r2SCAN run on In8As3Sb5 (Cm) finished: volume = 32.7 Å³ per atom
optB88-vdW run on NbW3Mo2 (Imma, no. 74), (001) surface, d_slab = 9.0 Å finished: theoretical E_gap = 0.00 eV
MACE-MPA-0 (machine-learned potential) run on Ga5PAs2Sb2 (Cm, no. 8) finished: volume = 25.3 Å³ per atom
PBEsol run on Y2CS (R-3m, no. 166), neutral C on the S site, 28-atom host supercell, chemical potentials taken from the elemental phases finished: defect formation energy = 6.22 eV
r2SCAN run on Ba2Ag2SeTeF2 (P4mm, no. 99), Br substituting for Se, on 1 of 4 sublattice sites finished: substitution energy E_sub = 0.65 eV
HSE06 run on CaTiP2O8 (C2/m, no. 12), Ge substituting for P, on 1 of 6 sublattice sites finished: theoretical widest DOS gap near the Fermi level E_F = 2.257 eV, theoretical occupied-unoccupied gap = 2.257 eV, total spin moment per cell = 1 μB, max. atomic spin moment m_s = 0.768 μB
PBEsol run on Sn2Ge3Se2Te3 (R3m), (11-20) surface, 8.3 Å film finished: valence band maximum below the vacuum level = 4.65 eV
HSE06 run on monoclinic GdNbO4, Mg substituting for Nb, on 1 of 4 sublattice sites finished: theoretical widest DOS gap near the Fermi level E_F = 2.747 eV, theoretical occupied-unoccupied gap = 0.292 eV, total spin moment per cell = 25 μB, max. atomic spin moment m_s = 6.950 μB; vs observed: undoped GdNbO4 (monoclinic fergusonite, C2/c): band gap 4.93 eV (powder, UV-vis diffuse reflectance)
HSE06 run on L10 AuCu (P4/mmm, no. 123), W substituting for Au, on 1 of 16 sublattice sites finished: density of states N(E) averaged over approximately E_F ± 0.4 eV = 0.284 states/eV per atom
rVV10 run on MnFeBr4 (R-3m), neutral H interstitial, 24-atom cell, from the pure elements (remark: doubtful: the cell, or its vacuum, may be too small for this result) finished: defect formation energy = 0.94 eV
optB86b-vdW run on MgAu6Ag (P-6m2, no. 187), Cd substituting for Au (site 2 of 2), on 1 of 18 sublattice sites (remark: doubtful) finished: density of states N(E) averaged over approximately E_F ± 0.4 eV = 0.325 states/eV per atom
PBEsol run on MnFe2Ni3 (P4/nmm, no. 129), (100) surface, d_slab = 5.2 Å finished: average nearest-neighbor distance = 2.447 Å, slab thickness between the outermost nuclei = 3.962 Å, minimum interatomic distance = 2.428 Å
PET-MAD-S 1.6 (machine-learned potential) run on Ga4Al4As6BiSb (Pm, no. 6) finished: polycrystalline transverse sound velocity = 2.685 km s⁻¹, Debye characteristic temperature from elastic data = 304.7 K
r²SCAN+rVV10 run on CaFeSbO5 (C2/c, no. 15), Mn substituting for Fe, on 1 of 4 sublattice sites finished: total spin moment per cell = 1 μB, max. atomic spin moment m_s = 3.829 μB
MACE-MPA-0+D3(BJ) (machine-learned potential) run on SrY2O4 (Cmcm, no. 63) finished: shear modulus (VRH average) = 60.97 GPa, modulus of elasticity (Hill average) = 157.2 GPa, ν (Hill average) = 0.289; vs observed: SrY2O4 (Pnma): shear modulus 64 GPa (polycrystal, 99% dense, ultrasonic pulse-echo), Young's modulus 162 GPa (polycrystal, 298 K, 98.8% dense, ultrasonic pulse-echo)
MS1 run on Zn8N4HF3 (C222, no. 21) finished: formation energy = -0.43 eV/atom